Simulation summary

Formula & Symmetry & System & experimental value & Method & Remark & Result \\
\hline
Sn4Ge7Si & P3m1 & +0.75% [0001]/[11-20] shear strain & - & PET-OMAD-S (machine-learned potential) & - & energy relative to the unstrained cell 0.112 meV/atom; shear stress 0.179 GPa \\
KLiTa2O6 & R3m & - & - & DFT-r2SCAN & - & mean electron effective mass 1.52 m_e \\
Cu2NiTi3S8 & R-3m & under biaxial strain of -0.8% in the (0001) plane & - & DFT-PBE & - & density of states within about 0.4 eV of the Fermi level 0.421 states/eV per atom; spin polarisation near the Fermi level 10.94 %; largest spin moment on one atom 0.749 μB; energy relative to the unstrained cell 1.179 meV/atom; mean in-plane stress, positive in tension -1.190 GPa \\
SiCoGe & P-62m & - & - & PET-OMat-S (machine-learned potential) & - & formation energy 0.25 eV/atom \\
Li2MgPb & Fm-3m & - & - & DFT-PBEsol & - & density of states within about 0.2 eV of the Fermi level 0.251 states/eV per atom; mean Fermi velocity 8.592 10⁵ m/s \\
AlInO3 & R3c & - & - & MACE-MPA-0 (machine-learned potential) & - & lowest optical phonon at the zone centre (negative if imaginary) 139.5 cm⁻¹ \\
hexagonal potassium antimonide & - & - & band gap = 1.1 eV (hexagonal, Na3As type, n-type) & GW (G0W0 from PBEsol) & - & theoretical smallest direct gap 0.750 eV \\
germanium nitride & I-43d & - & - & GLLB-SC & - & theoretical smallest direct gap 3.321 eV \\
SnHf3O8 & P3m1 & - & - & HSE06@PBE & - & theoretical band gap 5.55 eV \\
hexagonal Gd2O3 & P-3m1 & - & - & DFT-HSE06 & - & largest spin moment on one atom 6.844 μB \\
SrCaSn2O6 & Fm-3m & - & - & rSCAN & doubtful: it includes the strain energy of another functional's geometry & formation energy -2.43 eV/atom \\
wurtzite lithium iodide & - & - & LiI (P63mc): optical gap = 6.12 eV (film, exciton spectrum) & DFT-PBEsol & - & theoretical band gap 4.32 eV \\